Simulation summary

[optB88-vdW] MgCu2-type CaAl2: lattice constant a = 7.977 Å [observed: a = 8 Å (C15)]
[DFT (PBEsol)] Fe2(SeO3)3 in P63/m: lattice constant a = 7.918 Å, lattice constant c = 7.336 Å [observed: a = 7.872, c = 7.326 Å (single crystal, single-crystal X-ray diffraction)]